Calculated properties

At the DFT (r2SCAN) level, AgLa2C3O9F [No. 187] (remark: doubtful: two programs disagree under PBEsol) shows a me* of 0.82 m_e.
According to hybrid DFT (HSE06), Ni2CuSn [I4/mmm] (+2% biaxial strain in the (001) plane) (remark: doubtful: it relaxed to a cell whose proportions differ from the given one's by over 8%) has an average volume per atom of 13.0 A^3/atom. Experimentally, unstrained Ni2CuSn (Fm-3m) has a volume of 13.05 Å³/atom (diffraction).
At the rVV10 level, NaGaP2Se3S3 [No. 1] shows a wavenumber of the lowest-lying optical phonon at the Brillouin zone centre (negative if imaginary) of 45.06 cm^-1.
At the hybrid DFT (HSE06) level, SnSiC [No. 8] (on the lattice of GeSiC) shows a density of states within about 0.2 eV of the Fermi energy of 0.153 states/eV per atom.
According to DFT (LDA), MoNiCuAl [No. 216] has a magnetic moment of 0.00 μ_B/atom.
According to DFT (r2SCAN), Pt3S2 [No. 155] (remark: without LO-TO splitting) has a highest-frequency Γ mode without LO–TO splitting of 290 cm^-1.
At the DFT-PBEsol level, MoZn2Ga [P4/mmm] shows a heat of formation of -0.05 eV atom⁻¹.
According to hybrid DFT (HSE06), GeS2 [I-42d] has a theoretical E_gap of 3.74 eV. Experiment gives GeS2 (amorphous) an optical gap of 3.07 eV (298 K, Tauc gap).
At the hybrid DFT (HSE06) level, ordered Mg0.25Cd0.25Zn0.5 [No. 139] shows a wavenumber of the lowest-lying optical phonon at the Brillouin zone centre (negative if imaginary) of 95.44 cm^-1.
At the AM05 level, CdLu2SiO6 [R-3] shows a hole conductivity effective mass (directional harmonic mean) of 2.027 m_e.
According to hybrid DFT (HSE06), TaNbGe [No. 69] (+1% uniaxial strain along [001]) has a theoretical E_gap of 0.00 eV.
According to DFT (LDA), anatase TiO2 [No. 141] (+1.6% biaxial strain in the (001) plane, other dimensions held) has a theoretical E_gap of 1.93 eV. As measured, unstrained TiO2 (anatase, I41/amd) has a band gap of 3.27 eV (powder, UV-Vis diffuse reflectance).
At the MS0 level, MgTeO4 [I-4] shows a me* of 0.75 m_e.
At the r²SCAN+rVV10 level, ThCdNAs [No. 166] shows a hole conductivity effective mass (directional harmonic mean) of 0.494 m_e.
At the DFT (r2SCAN) level, CaLaNi2Si4 [Amm2] (at 6 GPa) shows an average volume per atom of 16.5 A^3/atom.
According to hybrid DFT (HSE06), CaAg2In [No. 225] (remark: doubtful: it includes the strain energy of another functional's geometry) has a heat of formation of -0.30 eV atom⁻¹.
At the DFT (r2SCAN) level, W5Al [No. 65] shows a room-temperature resistivity of 80.5 μΩ-cm.
At the DFT-PBEsol level, Eu2Cu2In [Immm] (remark: without LO-TO splitting) shows a highest-frequency Γ mode without LO–TO splitting of 169 cm^-1.
According to SCAN0, Sr2AlTaO6 [No. 87] has an average volume per atom of 11.6 A^3/atom.
At the DFT (r2SCAN) level, Ag3LuBr6 [R3] shows a heat of formation of -1.20 eV atom⁻¹.
At the DFT (r2SCAN) level, La2SiO5 [No. 141] shows a calculated density of 4.683 g/cm³, an average nearest-neighbor distance of 1.922 Å, a length of lattice vector a of 6.222 Å, a unit-cell edge length c of 14.14 Å and a mean distance d_avg of the 6 nearest atoms from the La site of 2.432 Å.
At the r²SCAN+SOC level, Cd5HgS4Se2 [No. 164] shows an average volume per atom of 21.3 A^3/atom.
According to r²SCAN+SOC, V4GaGeC2 [No. 187] has a heat of formation of -0.59 eV atom⁻¹.
At the PBE0-1/3 level, ordered CuIn0.75Ga0.25O2 [No. 164] shows a theoretical E_gap of 3.21 eV.